First-principles data

With DFT (PBEsol), we obtain for CuPt-ordered InGaSb2 (space group R3m) (-1% biaxial strain in the (0001) plane) a strain normal to the (0001) plane of 0.557 %.
With DFT (PBE), we obtain for monoclinic InScAl<sub>2</sub>O<sub>6</sub> (space group P2<sub>1</sub>/c) (-0.5% equibiaxial strain in (001)) an energy relative to the unstrained cell of 0.429 meV/atom and a mean in-plane stress, positive in tension of -1.271 GPa.
With DFT (PBEsol), we obtain for rock-salt ZrN (space group Fm-3m) (+1% uniaxial strain along [110]) a density of states within about 0.2 eV of the Fermi level of 0.326 states/eV per atom, a mean Fermi velocity of 10.30 10⁵ m/s, an energy relative to the unstrained cell of 1.034 meV/atom and a uniaxial stress, positive in tension of 3.246 GPa.
Calculations on 1T-niobium(IV) selenide with optB88-vdW (remark: without LO-TO splitting) yield a highest zone-center phonon of 294 cm⁻¹.
Calculations on orthorhombic KAgH<sub>2</sub>O<sub>2</sub> (space group Pma2) with SevenNet-0 (machine-learned potential) yield a shear modulus (Hill average) of 9.30 GPa, a Young's modulus (Hill average) of 24.80 GPa, a Poisson's ratio (Hill average) of 0.334, a longitudinal speed of sound in a polycrystal of 3.189 km/s, a transverse speed of sound in a polycrystal of 1.593 km/s and an elastic Debye temperature of 222.5 K.
With PW91, we obtain for fct PtFe a density of states within about 0.4 eV of the Fermi level of 1.066 states/eV per atom and a largest spin moment on one atom of 3.047 μB. Measurements on it find an ordered moment of 2.8 μB (for Fe, by neutron diffraction, on a bulk sample).
With PET-OMat-S (machine-learned potential), we obtain for Co2PdSi6 (space group P-3m1) a shear modulus (Hill average) of 45.94 GPa, a Young's modulus (Hill average) of 124.3 GPa, an elastic constant C11 of 206.7 GPa, an elastic constant C12 of 108.8 GPa, an elastic constant C13 of 113.9 GPa and an elastic constant C33 of 179.2 GPa.
Calculations on rhombohedral InScZnO<sub>4</sub> (space group R3m) (at a pressure of 8 GPa) with MACE-MPA-0 (machine-learned potential) yield a volume of 12 Å³ per atom.
With DFT (PBE), we obtain for orthorhombic ordered Ti<sub>0.5</sub>Hf<sub>0.5</sub>Si (space group Pmmm) a density of states within about 0.2 eV of the Fermi level of 0.484 states/eV per atom.
Calculations on monoclinic ordered Ta<sub>0.25</sub>Nb<sub>0.75</sub>As<sub>0.5</sub>P<sub>0.5</sub> (space group Cm) (under uniaxial strain of +1.6% in the [100] direction) with DFT (PBE) yield an energy relative to the unstrained cell of 2.442 meV/atom and a uniaxial stress, positive in tension of 3.014 GPa.
Calculations on orthorhombic Nb<sub>2</sub>CrSi<sub>6</sub> (space group C222) with PET-OMat-S (machine-learned potential) yield a formation energy of -0.4 eV per atom.
Calculations on GaSn (space group Imm2) (+2% biaxial strain in the (001) plane) with DFT (r2SCAN) yield a density of states within about 0.2 eV of the Fermi level of 0.470 states/eV per atom.